Relaxed structures from a DFT study of W on Pb's site in PbZrO3 (Pbam)

They can include metastable forms and reference structures, such as a clean host or a free molecule. Learned potentials proposed many of the starting structures, and made any amorphous part.

A periodic cell (O48Pb15WZr16, charge +4), relaxed in r2SCAN with forces of up to 0.64 eV/Å left:
80
Lattice="-5.9157 0 8.2202 5.9157 0 8.2202 0 11.8259 0" pbc="T T T"
O 0.295 2.689 1.389
O -0.013 8.936 1.639
Zr -1.405 7.425 2.031
Zr 1.413 4.568 2.087
O -0.169 5.749 2.242
Zr 1.508 10.377 2.243
O -0.024 11.772 2.46
Pb -1.737 4.382 3.92
O -1.288 1.898 4.131
O 1.577 4.045 4.056
O -1.725 7.718 4.108
O 1.573 9.87 4.123
Pb -1.467 10.481 4.115
Pb 1.214 1.462 4.209
Pb 1.805 7.335 4.184
O -2.806 11.668 5.822
O 0.023 11.77 5.75
O 2.969 11.82 5.835
O 2.852 6.004 5.87
O -3.006 5.886 5.977
O -0.085 5.835 6.128
Zr -1.468 1.387 6.186
Zr 4.404 1.396 6.211
O 3.261 3.172 6.22
Zr 1.404 4.434 6.159
Zr -1.418 7.418 6.156
Zr 1.499 10.347 6.199
O 0.189 2.768 6.355
O -0.058 8.914 6.431
O -3.057 8.858 6.597
O 2.949 8.858 6.552
O -3.054 2.67 6.83
O -4.369 0.453 8.229
O -1.08 1.001 8.222
O 4.239 1.145 8.221
Pb 1.279 1.542 8.218
W -4.365 2.202 8.225
Pb 4.174 4.373 8.22
O -4.227 4.518 8.223
O 1.738 4.583 8.222
Pb -1.579 4.692 8.206
O -1.697 7.025 8.222
O 4.209 6.991 8.22
Pb 1.748 7.369 8.228
Pb -4.191 7.562 8.224
Pb -1.319 10.23 8.221
Pb 4.411 10.193 8.22
O 1.341 10.759 8.22
O -3.052 2.668 9.612
O -3.054 8.867 9.842
O 2.954 8.865 9.879
O -0.049 8.904 10.006
O 0.202 2.757 10.093
Zr 4.399 1.395 10.23
O 3.265 3.177 10.223
Zr 1.498 10.346 10.243
Zr -1.464 1.385 10.259
Zr 1.404 4.434 10.282
O -0.092 5.827 10.319
Zr -1.417 7.415 10.287
O -3.02 5.905 10.477
O 2.841 6.017 10.565
O -2.811 11.677 10.631
O 2.961 11.825 10.605
O 0.019 11.763 10.694
Pb 1.216 1.465 12.228
O -1.28 1.901 12.313
Pb 1.803 7.329 12.269
O -1.722 7.718 12.334
O 1.58 9.861 12.316
Pb -1.476 10.482 12.334
O 1.583 4.046 12.386
Pb -1.739 4.391 12.524
O -0.022 11.767 13.982
O -0.164 5.748 14.198
Zr 1.507 10.372 14.195
Zr 1.414 4.56 14.357
Zr -1.404 7.423 14.413
O -0.013 8.933 14.803
O 0.296 2.689 15.057

A periodic cell (O48Pb15WZr16, charge +2, atomic moments summing to 1.8 μB), relaxed in r2SCAN with forces of up to 0.11 eV/Å left:
80
Lattice="-5.9157 0 8.2202 5.9157 0 8.2202 0 11.8259 0" pbc="T T T"
O 0.346 2.619 1.423
O -0.069 8.932 1.627
O 0.016 0.094 1.857
Zr 1.415 4.328 1.977
O -0.071 5.78 2.11
Zr -1.384 7.346 2.068
O -1.207 1.806 4.09
O 1.529 4.091 4.053
Pb 1.781 7.279 4.082
O -1.653 7.759 4.094
O 1.312 10.146 4.06
Pb -1.773 4.396 4.234
Pb 1.208 1.498 4.31
Pb -1.26 10.289 4.357
O -3.037 5.973 5.797
O 2.852 6.028 5.802
O 0 0.007 5.863
O -2.824 11.727 5.855
O 2.859 0.11 5.964
O -0.079 5.845 5.995
Zr 4.317 1.481 6.088
Zr 1.438 4.452 6.141
Zr -1.553 1.443 6.175
O 3.22 3.193 6.233
Zr -1.446 7.356 6.176
Zr 1.535 10.346 6.156
Zr -4.387 10.383 6.164
O 0.282 2.739 6.302
O -2.656 3.181 6.255
O -0.215 9.046 6.269
O -3.086 8.831 6.493
O 2.887 8.845 6.488
W -5.421 1.065 8.214
O -1.234 1.223 8.217
O 4.419 1.35 8.215
Pb 1.214 1.466 8.217
Pb 4.221 4.346 8.215
Pb -1.678 4.401 8.221
O 1.767 4.688 8.215
O -4 4.794 8.217
O -1.69 7.034 8.218
O 4.126 7.027 8.216
Pb -4.218 7.427 8.221
Pb 1.817 7.387 8.238
Pb 4.463 10.091 8.228
Pb -1.274 10.29 8.222
O 1.207 10.665 8.217
O -4.354 11.216 8.215
O -3.083 8.835 9.94
O 2.896 8.859 9.937
O 0.285 2.738 10.128
O -2.656 3.183 10.173
O 3.225 3.201 10.197
O -0.208 9.041 10.163
Zr -1.554 1.449 10.261
Zr 4.319 1.487 10.344
Zr 1.44 4.451 10.295
Zr -1.446 7.353 10.262
Zr -4.385 10.387 10.271
Zr 1.534 10.353 10.282
O -0.082 5.842 10.434
O 2.857 0.117 10.467
O 0.001 0.008 10.57
O -3.042 5.976 10.639
O 2.835 6.052 10.606
O -2.826 11.734 10.578
Pb 1.207 1.498 12.128
Pb -1.259 10.283 12.079
Pb -1.779 4.409 12.223
O -1.206 1.806 12.344
O -1.653 7.763 12.34
O 1.535 4.099 12.38
Pb 1.78 7.274 12.363
O 1.315 10.146 12.374
O -0.07 5.78 14.319
Zr -1.387 7.352 14.371
Zr 1.414 4.33 14.46
O 0.021 0.098 14.571
O -0.07 8.932 14.805
O 0.345 2.623 15.009

A periodic cell (O48Pb15WZr16), relaxed in r2SCAN with forces of up to 0.16 eV/Å left:
80
Lattice="-5.9157 0 8.2202 5.9157 0 8.2202 0 11.8259 0" pbc="T T T"
O 0.45 2.683 1.752
O -0.11 8.906 1.778
Zr -1.446 1.455 2.03
Zr 1.461 4.499 2.103
Zr -1.438 7.393 2.057
O -0.103 5.804 2.164
O -0.077 11.726 2.414
Pb -1.758 4.503 3.964
O -1.384 1.831 4.09
O 1.599 4.008 4.114
Pb 1.797 7.422 4.143
O -1.665 7.696 4.113
O 1.328 9.99 4.125
Pb 1.13 1.509 4.218
Pb -1.187 10.382 4.19
O -2.873 5.774 5.841
O 2.907 5.902 5.826
O -0.057 11.813 5.814
O -2.843 11.673 5.927
O 0.022 5.931 5.971
O 2.897 0.01 6.087
Zr 4.37 1.407 6.117
Zr -1.622 1.456 6.212
Zr 1.404 4.444 6.169
Zr -1.434 7.335 6.182
Zr 1.501 10.346 6.17
Zr -4.386 10.401 6.155
O 0.072 2.813 6.304
O -3.198 8.641 6.333
O 3.119 3.031 6.382
O 2.751 8.732 6.409
O -0.216 8.99 6.408
O -3.213 2.642 6.894
W -5.041 2.644 7.976
O 5.089 1.503 8.139
O -1.125 1.123 8.223
Pb 1.23 1.538 8.202
Pb 4.252 4.409 8.15
O 1.524 4.606 8.223
O -1.756 7.01 8.243
O 4.153 7.153 8.224
Pb 1.763 7.475 8.248
Pb 4.806 10.214 8.196
O -4.624 10.428 8.218
O 1.159 10.672 8.218
Pb -1.671 4.453 8.251
O -4.112 4.589 8.264
Pb -4.221 7.636 8.255
Pb -1.196 10.294 8.272
O 3.297 3.145 10.017
O 2.82 8.783 10.017
O -0.095 8.905 10.013
O -2.593 3.211 10.142
O -3.094 8.761 10.066
O 2.945 0.103 10.236
O 0.315 2.67 10.175
Zr -1.549 1.453 10.253
Zr 1.437 4.442 10.264
Zr -1.421 7.375 10.297
Zr -4.375 10.425 10.293
Zr 1.562 10.391 10.261
O -0.13 5.75 10.449
O -2.945 0.003 10.465
O 2.884 5.94 10.593
O -0.056 11.72 10.608
O -3 5.946 10.705
Pb 1.195 1.569 12.246
O -1.356 1.721 12.318
O 1.746 3.974 12.318
Pb -1.79 4.385 12.292
O -1.633 7.739 12.342
O 1.361 9.96 12.307
Pb -1.168 10.381 12.281
Pb 1.809 7.482 12.422
O -0.105 11.647 14.066
O 0.205 2.678 14.301
O -0.054 5.865 14.25
Zr 1.394 4.477 14.361
Zr -1.451 7.359 14.379
O -0.14 8.896 14.666

A periodic cell (O48Pb15WZr16, atomic moments summing to 1.8 μB), relaxed in r2SCAN with forces of up to 0.19 eV/Å left:
80
Lattice="-5.9157 0 8.2202 5.9157 0 8.2202 0 11.8259 0" pbc="T T T"
O 0.432 2.66 1.81
O -0.102 8.902 1.812
Zr -1.47 1.44 2.042
Zr 1.486 4.508 2.128
Zr -1.427 7.39 2.057
O -0.12 5.767 2.182
O -0.069 11.729 2.459
Pb -1.734 4.499 3.909
O -1.397 1.831 4.098
O 1.601 4.024 4.117
O -1.675 7.667 4.116
O 1.352 9.987 4.126
Pb 1.131 1.489 4.198
Pb 1.792 7.444 4.202
Pb -1.195 10.384 4.233
O 2.926 5.897 5.837
O -0.034 11.82 5.812
O -2.845 5.739 5.876
O -2.829 11.66 5.935
O 0.049 5.957 5.959
Zr 4.377 1.416 6.122
O 2.936 11.811 6.082
Zr -1.643 1.478 6.206
Zr 1.408 4.447 6.173
Zr -1.423 7.346 6.185
Zr -4.388 10.405 6.16
Zr 1.514 10.354 6.172
O 0.046 2.837 6.311
O -3.198 8.636 6.317
O 3.111 3.018 6.423
O 2.738 8.709 6.378
O -0.217 8.999 6.395
O -3.234 2.687 6.737
W -5.127 2.583 8.033
O -1.157 1.151 8.219
O 5.068 1.343 8.172
Pb 1.213 1.565 8.181
Pb 4.291 4.402 8.152
O 1.453 4.598 8.219
O -1.747 7.014 8.235
O 4.181 7.235 8.221
Pb 1.777 7.462 8.245
Pb 4.811 10.186 8.2
O -4.624 10.407 8.22
O 1.173 10.657 8.218
Pb -1.696 4.438 8.257
O -4.14 4.524 8.265
Pb -4.221 7.684 8.259
Pb -1.192 10.293 8.275
O 3.297 3.144 10.01
O -0.085 8.893 10.008
O -3.067 8.782 10.051
O 2.808 8.765 10.065
O 2.948 0.079 10.245
O 0.304 2.676 10.171
O -2.574 3.241 10.194
Zr 1.433 4.448 10.244
Zr -1.556 1.46 10.254
Zr -1.418 7.379 10.293
Zr -4.378 10.419 10.304
Zr 1.551 10.396 10.264
O -2.963 0.017 10.48
O -0.142 5.743 10.453
O 2.884 5.939 10.568
O -0.077 11.71 10.59
O -3.021 5.962 10.666
Pb 1.18 1.581 12.287
O -1.362 1.72 12.317
O 1.724 4.013 12.313
Pb -1.751 4.374 12.278
O -1.632 7.72 12.339
O 1.367 9.968 12.309
Pb -1.186 10.393 12.29
Pb 1.81 7.552 12.354
O -0.076 11.678 14.032
O 0.19 2.72 14.271
Zr 1.463 4.499 14.305
O -0.011 5.86 14.265
Zr -1.427 7.352 14.375
O -0.153 8.923 14.62

A periodic cell (O48Pb15WZr16, charge -2, atomic moments summing to 1.8 μB), relaxed in r2SCAN with forces of up to 0.15 eV/Å left:
80
Lattice="-5.9157 0 8.2202 5.9157 0 8.2202 0 11.8259 0" pbc="T T T"
O -0.128 8.93 1.925
O 0.316 2.652 2.104
Zr 1.42 4.436 2.053
Zr -1.42 7.356 2.092
O -0.065 5.842 2.184
O -0.087 11.692 2.428
O -1.414 1.751 4.099
O 1.693 4.061 4.134
Pb 1.801 7.416 4.066
O -1.677 7.715 4.12
O 1.366 9.983 4.119
Pb -1.163 10.379 4.091
Pb 1.216 1.565 4.186
Pb -1.759 4.32 4.282
O -3.009 5.945 5.799
O -0.073 11.729 5.831
O 2.827 6.027 5.923
O 2.951 0.033 6.043
O -0.118 5.773 5.964
O -2.957 11.824 6.034
O 0.263 2.7 6.145
Zr -1.539 1.436 6.166
Zr 4.444 1.46 6.179
O -2.627 3.193 6.232
Zr 1.466 4.458 6.158
Zr -1.421 7.342 6.173
Zr -4.387 10.42 6.16
Zr 1.556 10.396 6.159
O 3.16 3.075 6.448
O -3.125 8.729 6.372
O 2.823 8.812 6.426
O -0.119 8.898 6.467
O 4.897 1.172 8.214
O -1.169 1.393 8.218
Pb 1.286 1.769 8.222
W -5.481 2.732 8.215
Pb -1.627 4.349 8.221
O 1.208 4.317 8.216
O -4.117 4.48 8.218
Pb 4.205 4.492 8.219
O -1.765 7.024 8.217
O 4.317 7.392 8.217
Pb 1.824 7.577 8.242
Pb -4.175 7.658 8.232
Pb 4.726 10.078 8.236
Pb -1.122 10.231 8.229
O -4.674 10.353 8.216
O 1.206 10.634 8.216
O 3.166 3.086 9.986
O -3.093 8.758 10.04
O 2.849 8.84 9.989
O -0.092 8.873 9.951
O -2.616 3.209 10.198
Zr -1.541 1.439 10.273
Zr 4.443 1.46 10.253
O 0.272 2.692 10.284
Zr 1.462 4.464 10.276
Zr -1.425 7.344 10.269
Zr -4.385 10.421 10.28
Zr 1.554 10.402 10.282
O -2.978 0.021 10.403
O 2.93 0.054 10.383
O -0.146 5.748 10.459
O 2.803 6.051 10.476
O -3.031 5.965 10.635
O -0.088 11.717 10.594
Pb -1.762 4.333 12.158
Pb 1.216 1.567 12.25
O -1.413 1.759 12.331
O 1.695 4.069 12.297
O -1.674 7.717 12.314
O 1.371 9.979 12.313
Pb 1.798 7.427 12.419
Pb -1.167 10.378 12.371
O -0.066 11.71 13.989
O -0.041 5.865 14.245
O 0.312 2.66 14.326
Zr 1.422 4.438 14.383
Zr -1.419 7.36 14.352
O -0.15 8.952 14.491

A periodic cell (O48Pb15WZr16, charge -4), relaxed in r2SCAN with forces of up to 0.42 eV/Å left:
80
Lattice="-5.9157 0 8.2202 5.9157 0 8.2202 0 11.8259 0" pbc="T T T"
Zr -1.424 1.551 1.988
Zr 1.326 4.449 2.031
O -0.173 8.978 1.987
O 0.424 2.575 2.122
Zr -1.441 7.391 2.086
O 0.024 5.996 2.326
O -0.056 11.691 2.41
Pb 1.761 7.389 4.009
Pb -1.18 10.47 4.015
O -1.353 1.662 4.107
O 1.58 4.109 4.123
O -1.689 7.742 4.149
O 1.405 10.01 4.133
Pb 1.284 1.673 4.26
Pb -1.787 4.389 4.349
O -3.01 5.915 5.817
O 2.833 6.019 5.85
O -0.06 11.724 5.941
O -0.133 5.784 5.98
Zr -1.544 1.45 6.144
O -2.944 11.81 6.073
O 3.059 11.767 6.096
O 0.194 2.753 6.153
O 2.955 2.906 6.223
O -2.666 3.188 6.185
Zr 1.499 4.479 6.179
Zr -1.428 7.366 6.177
Zr -4.393 10.432 6.152
Zr 1.582 10.423 6.155
O -3.153 8.711 6.391
O 2.805 8.79 6.464
O -0.096 8.869 6.519
O 4.964 0.99 8.223
O -1.199 1.46 8.223
Pb 1.219 1.796 8.225
W -5.62 2.756 8.221
Pb -1.674 4.312 8.226
O 1.163 4.278 8.223
O -4.079 4.39 8.223
Pb 4.311 4.443 8.22
O -1.8 7.018 8.223
O 4.345 7.348 8.225
Pb 1.785 7.617 8.231
Pb -4.192 7.66 8.228
O -4.689 10.323 8.223
Pb -1.071 10.293 8.226
Pb 4.727 10.288 8.235
O 1.247 10.601 8.224
O -0.087 8.863 9.926
O -3.14 8.723 10.05
O 2.812 8.797 9.982
O 2.958 2.912 10.229
Zr -1.542 1.453 10.305
O 0.199 2.751 10.291
O -2.661 3.196 10.257
Zr 1.497 4.483 10.267
Zr -1.428 7.368 10.271
Zr -4.39 10.431 10.296
Zr 1.581 10.426 10.296
O 3.052 11.772 10.349
O -2.952 11.82 10.377
O -0.141 5.778 10.46
O -0.065 11.723 10.507
O -3.019 5.925 10.631
O 2.828 6.024 10.583
Pb -1.787 4.392 12.099
Pb 1.291 1.679 12.187
O -1.358 1.669 12.339
O 1.573 4.114 12.323
O -1.687 7.74 12.3
O 1.407 10.003 12.314
Pb -1.179 10.469 12.439
Pb 1.761 7.394 12.452
O -0.049 11.699 14.028
O 0.034 6.006 14.128
O 0.425 2.578 14.322
Zr 1.328 4.45 14.414
Zr -1.442 7.393 14.367
Zr -1.421 1.55 14.459
O -0.183 8.987 14.457

A periodic cell (O48Pb15WZr16, charge -3, atomic moments summing to 0.9 μB), relaxed in r2SCAN with forces of up to 0.34 eV/Å left:
80
Lattice="-5.9157 0 8.2202 5.9157 0 8.2202 0 11.8259 0" pbc="T T T"
O -0.148 8.954 1.942
O 0.361 2.66 2.1
Zr 1.413 4.457 2.054
Zr -1.43 7.372 2.086
O -0.048 5.881 2.196
O -0.055 11.712 2.432
Pb -1.174 10.43 4.041
O -1.364 1.728 4.091
O 1.671 4.083 4.132
Pb 1.797 7.413 4.059
O -1.685 7.712 4.13
O 1.385 9.984 4.119
Pb 1.214 1.593 4.19
Pb -1.816 4.313 4.291
O -3.02 5.936 5.839
O -0.072 11.723 5.844
O 2.832 6.027 5.9
O -0.11 5.784 5.979
O -2.944 11.815 6.032
O 2.982 11.814 6.047
Zr -1.535 1.441 6.143
Zr -4.386 10.419 6.148
Zr 4.462 1.457 6.199
O 0.259 2.714 6.153
O -2.654 3.175 6.204
Zr 1.48 4.465 6.172
Zr -1.423 7.338 6.17
Zr 1.554 10.397 6.154
O 3.132 3.042 6.375
O -3.138 8.724 6.385
O 2.804 8.796 6.441
O -0.12 8.889 6.479
O 4.946 1.006 8.188
O -1.169 1.413 8.211
Pb 1.256 1.768 8.229
W -5.564 2.741 8.217
Pb -1.646 4.317 8.217
O 1.209 4.295 8.225
O -4.051 4.413 8.244
Pb 4.265 4.457 8.204
O -1.776 7.02 8.222
O 4.311 7.365 8.218
Pb -4.165 7.641 8.227
Pb 1.823 7.562 8.241
Pb -1.103 10.237 8.228
Pb 4.73 10.2 8.237
O -4.69 10.363 8.211
O 1.21 10.639 8.212
O -3.11 8.753 10.027
O 2.836 8.821 9.971
O -0.095 8.876 9.95
Zr 4.479 1.528 10.181
O 3.065 3.025 10.152
O -2.616 3.203 10.231
O 2.993 0.01 10.347
Zr -1.537 1.44 10.28
O 0.248 2.71 10.282
Zr 1.467 4.473 10.281
Zr -1.424 7.351 10.272
Zr -4.387 10.422 10.278
Zr 1.578 10.418 10.278
O -2.96 0.004 10.389
O -0.148 5.768 10.461
O 2.806 6.044 10.509
O -3.031 5.966 10.635
O -0.072 11.723 10.566
Pb 1.244 1.619 12.228
Pb -1.767 4.316 12.167
O -1.39 1.726 12.328
O 1.62 4.105 12.33
O -1.695 7.739 12.308
O 1.398 9.98 12.302
Pb 1.781 7.396 12.444
Pb -1.161 10.4 12.372
O -0.042 11.705 13.958
O -0.007 5.947 14.182
O 0.316 2.631 14.336
Zr 1.359 4.44 14.437
Zr -1.429 7.382 14.361
O -0.168 8.978 14.476

A periodic cell (O48Pb15WZr16, charge -1, atomic moments summing to 0.9 μB), relaxed in r2SCAN with forces of up to 0.18 eV/Å left:
80
Lattice="-5.9157 0 8.2202 5.9157 0 8.2202 0 11.8259 0" pbc="T T T"
O -0.127 8.915 1.895
O 0.308 2.665 1.974
Zr 1.45 4.466 2.053
O -0.075 5.816 2.119
Zr -1.423 7.346 2.083
O -0.11 11.684 2.401
O -1.356 1.785 4.082
O 1.674 4.048 4.122
Pb 1.81 7.44 4.074
O -1.667 7.705 4.11
O 1.342 9.982 4.116
Pb -1.167 10.347 4.096
Pb 1.175 1.547 4.209
Pb -1.759 4.325 4.255
O -3.009 5.956 5.782
O -0.08 11.739 5.808
O -2.961 0.002 6.006
O 2.907 0.053 6.047
O -0.124 5.769 5.977
O 2.832 6.011 5.954
Zr 1.458 4.462 6.15
Zr -1.546 1.434 6.171
Zr 4.397 1.418 6.161
O 0.276 2.692 6.182
O -2.616 3.194 6.223
Zr -1.426 7.338 6.174
Zr -4.391 10.422 6.163
Zr 1.525 10.375 6.164
O 3.198 3.089 6.437
O -3.128 8.73 6.357
O 2.814 8.81 6.408
O -0.137 8.913 6.453
O 4.944 1.308 8.214
O -1.177 1.36 8.218
Pb 1.291 1.753 8.22
W -5.336 2.727 8.217
Pb -1.602 4.36 8.221
O 1.322 4.357 8.216
O -4.037 4.498 8.217
Pb 4.187 4.498 8.221
O -1.77 7.019 8.217
O 4.272 7.378 8.217
Pb 1.823 7.548 8.243
Pb -4.185 7.663 8.23
Pb 4.736 10.06 8.233
Pb -1.152 10.238 8.23
O -4.666 10.36 8.216
O 1.186 10.643 8.216
O 3.204 3.099 9.994
O 2.837 8.835 10.01
O -0.112 8.89 9.968
O -3.097 8.758 10.054
O 0.285 2.684 10.247
O -2.607 3.207 10.207
Zr -1.548 1.436 10.266
Zr 4.397 1.417 10.271
Zr 1.455 4.466 10.284
Zr -1.43 7.339 10.267
Zr -4.387 10.421 10.278
Zr 1.524 10.38 10.276
O -2.979 0.023 10.43
O 2.889 0.071 10.378
O -0.147 5.747 10.445
O 2.814 6.03 10.444
O -0.093 11.728 10.619
O -3.029 5.975 10.653
Pb 1.175 1.548 12.227
Pb -1.761 4.334 12.186
O -1.354 1.793 12.349
O 1.674 4.053 12.308
O -1.664 7.708 12.323
O 1.345 9.98 12.316
Pb 1.807 7.455 12.41
Pb -1.172 10.344 12.365
O -0.093 11.699 14.019
O -0.055 5.835 14.308
Zr 1.452 4.468 14.382
Zr -1.424 7.349 14.36
O 0.304 2.671 14.459
O -0.146 8.934 14.522

A periodic cell (O48Pb15WZr16, charge -1, atomic moments summing to 2.7 μB), relaxed in r2SCAN with forces of up to 0.23 eV/Å left:
80
Lattice="-5.9157 0 8.2202 5.9157 0 8.2202 0 11.8259 0" pbc="T T T"
O -0.125 8.918 1.92
O 0.346 2.656 2.049
Zr 1.465 4.481 2.103
O -0.075 5.808 2.135
Zr -1.419 7.343 2.084
O -0.098 11.695 2.431
O -1.379 1.785 4.089
O 1.667 4.072 4.122
Pb 1.81 7.468 4.085
O -1.682 7.693 4.115
O 1.362 9.983 4.12
Pb -1.164 10.359 4.101
Pb 1.205 1.551 4.176
Pb -1.717 4.323 4.264
O -3.026 5.952 5.834
O -0.081 11.733 5.822
O 2.821 6.024 5.947
O -2.963 0.012 6.011
O 2.933 0.045 6.05
O -0.139 5.761 5.967
Zr -1.537 1.441 6.169
Zr 4.406 1.442 6.152
O 0.268 2.703 6.159
O -2.606 3.208 6.208
Zr 1.462 4.467 6.164
Zr -1.42 7.348 6.176
Zr -4.391 10.432 6.16
Zr 1.541 10.392 6.164
O 3.17 3.078 6.441
O -3.121 8.742 6.354
O 2.819 8.811 6.4
O -0.121 8.905 6.45
O 4.928 1.187 8.215
O -1.179 1.393 8.218
Pb 1.281 1.767 8.22
W -5.456 2.643 8.217
O -4.155 4.348 8.218
Pb -1.615 4.348 8.223
O 1.236 4.353 8.216
Pb 4.212 4.46 8.219
O -1.759 7.04 8.216
O 4.293 7.407 8.216
Pb 1.836 7.554 8.241
Pb -4.185 7.694 8.23
Pb 4.725 10.063 8.233
Pb -1.136 10.238 8.228
O -4.671 10.346 8.216
O 1.199 10.645 8.215
O 3.174 3.088 9.992
O 2.841 8.835 10.016
O -0.098 8.885 9.97
O -3.094 8.766 10.058
O -2.598 3.221 10.223
Zr -1.539 1.443 10.269
Zr 4.406 1.442 10.281
O 0.277 2.694 10.271
Zr 1.459 4.471 10.271
Zr -1.424 7.35 10.264
Zr -4.389 10.432 10.28
Zr 1.54 10.396 10.275
O -2.98 0.032 10.425
O 2.916 0.062 10.374
O -0.161 5.741 10.456
O 2.801 6.045 10.453
O -3.045 5.969 10.599
O -0.094 11.723 10.605
Pb -1.719 4.335 12.179
Pb 1.206 1.554 12.262
O -1.375 1.791 12.343
O 1.668 4.078 12.31
O -1.679 7.696 12.318
O 1.365 9.981 12.312
Pb 1.806 7.479 12.397
Pb -1.169 10.356 12.358
O -0.083 11.707 13.99
Zr 1.467 4.481 14.334
O -0.057 5.825 14.293
O 0.344 2.66 14.384
Zr -1.42 7.345 14.359
O -0.143 8.936 14.497

A periodic cell (O48Pb15WZr16, charge +1, atomic moments summing to 0.9 μB), relaxed in r2SCAN with forces of up to 0.24 eV/Å left:
80
Lattice="-5.9157 0 8.2202 5.9157 0 8.2202 0 11.8259 0" pbc="T T T"
O 0.266 2.651 1.428
O -0.118 9.005 1.641
O 0.12 0.153 1.964
Zr 1.385 4.319 1.978
Zr -1.392 7.383 2.033
O -0.079 5.8 2.062
O 1.47 4.073 4.046
O -1.181 1.791 4.105
O -1.625 7.745 4.087
O 1.328 10.14 4.065
Pb -1.814 4.451 4.183
Pb 1.797 7.318 4.154
Pb 1.2 1.512 4.287
Pb -1.23 10.292 4.342
O 2.898 5.951 5.75
O -3.023 5.942 5.786
O 0.051 0.022 5.877
O -2.767 11.679 5.855
O 2.968 0.021 5.996
O -0.035 5.9 6.012
Zr 4.345 1.507 6.092
Zr 1.423 4.453 6.144
Zr -4.364 10.377 6.149
Zr -1.555 1.45 6.175
O 3.178 3.171 6.173
Zr -1.465 7.356 6.165
Zr 1.559 10.352 6.157
O 0.254 2.754 6.338
O -2.702 3.14 6.272
O 2.75 8.696 6.337
O -0.25 9.062 6.264
O -3.119 8.787 6.478
W -5.476 0.942 8.216
O -1.216 1.191 8.216
Pb 1.204 1.482 8.216
O 4.322 1.462 8.216
Pb 4.231 4.287 8.217
Pb -1.723 4.385 8.217
O 1.755 4.669 8.216
O -4.018 4.802 8.216
O -1.724 7.024 8.218
O 4.067 7.042 8.217
Pb -4.209 7.391 8.218
Pb 1.774 7.432 8.221
Pb -1.254 10.298 8.219
Pb 4.555 10.336 8.216
O 1.211 10.58 8.217
O -4.322 11.176 8.217
O -3.118 8.787 9.956
O 0.255 2.752 10.095
O 2.754 8.701 10.099
O -2.702 3.142 10.157
O -0.248 9.06 10.171
Zr -1.556 1.45 10.258
Zr 4.345 1.507 10.34
O 3.181 3.173 10.26
Zr 1.423 4.454 10.29
Zr -1.465 7.355 10.27
Zr -4.364 10.376 10.284
Zr 1.56 10.353 10.277
O 2.965 0.025 10.438
O -0.038 5.896 10.422
O 0.05 0.023 10.556
O -3.025 5.941 10.647
O -2.768 11.679 10.579
O 2.894 5.956 10.68
Pb 1.198 1.512 12.145
Pb -1.23 10.292 12.092
O -1.184 1.791 12.328
Pb -1.812 4.455 12.254
Pb 1.798 7.314 12.283
O -1.627 7.746 12.348
O 1.473 4.076 12.386
O 1.327 10.142 12.369
O -0.08 5.8 14.37
Zr -1.393 7.382 14.403
O 0.118 0.151 14.471
Zr 1.385 4.318 14.456
O -0.119 9.005 14.793
O 0.263 2.652 14.999

A periodic cell (O48Pb15WZr16, charge +1, atomic moments summing to 2.6 μB), relaxed in r2SCAN with forces of up to 0.22 eV/Å left:
80
Lattice="-5.9157 0 8.2202 5.9157 0 8.2202 0 11.8259 0" pbc="T T T"
O 0.349 2.612 1.539
O -0.069 8.907 1.622
O -0.062 11.822 1.789
Zr 1.411 4.319 1.986
O -0.067 5.782 2.112
Zr -1.388 7.34 2.052
O -1.202 1.774 4.093
O 1.51 4.085 4.058
Pb 1.796 7.31 4.08
O -1.635 7.761 4.087
O 1.276 10.163 4.057
Pb -1.793 4.42 4.185
Pb 1.2 1.535 4.327
Pb -1.23 10.284 4.335
O -3.029 5.969 5.777
O 2.862 6.006 5.779
O -2.83 11.728 5.83
O -0.009 0.005 5.896
O 2.861 0.107 6.002
O -0.064 5.865 6.011
Zr 4.332 1.479 6.098
Zr 1.43 4.457 6.143
Zr 1.534 10.358 6.143
Zr -1.575 1.445 6.177
O -2.653 3.191 6.249
O 3.207 3.197 6.172
Zr -1.453 7.359 6.17
Zr -4.365 10.396 6.2
O 0.273 2.74 6.306
O -0.224 9.045 6.268
O 2.848 8.813 6.444
O -3.1 8.799 6.466
W -5.403 1.085 8.217
O -1.23 1.211 8.217
Pb 1.208 1.443 8.215
O 4.36 1.613 8.216
Pb 4.202 4.237 8.215
Pb -1.697 4.404 8.217
O 1.771 4.643 8.217
O -4.012 4.789 8.217
O -1.7 7.028 8.217
O 4.109 7.056 8.217
Pb -4.228 7.422 8.218
Pb 1.818 7.452 8.217
Pb 4.537 10.118 8.218
Pb -1.278 10.316 8.217
O 1.207 10.617 8.216
O -4.256 11.083 8.217
O -3.099 8.799 9.97
O 2.851 8.816 9.987
O 0.276 2.738 10.128
O -2.652 3.193 10.184
O -0.222 9.042 10.166
Zr -4.365 10.397 10.234
Zr -1.576 1.446 10.257
Zr 4.332 1.479 10.334
O 3.211 3.2 10.261
Zr 1.432 4.457 10.29
Zr -1.452 7.359 10.264
Zr 1.534 10.358 10.29
O 2.86 0.11 10.429
O -0.066 5.861 10.423
O -0.011 0.004 10.539
O -2.833 11.731 10.607
O -3.029 5.969 10.659
O 2.86 6.009 10.653
Pb 1.199 1.536 12.106
Pb -1.228 10.285 12.099
O -1.202 1.775 12.34
Pb -1.79 4.422 12.251
O -1.634 7.76 12.347
O 1.513 4.086 12.375
Pb 1.796 7.307 12.357
O 1.279 10.162 12.376
O -0.067 5.782 14.319
Zr 1.411 4.319 14.448
Zr -1.388 7.34 14.382
O -0.062 11.822 14.644
O -0.069 8.906 14.813
O 0.347 2.612 14.893
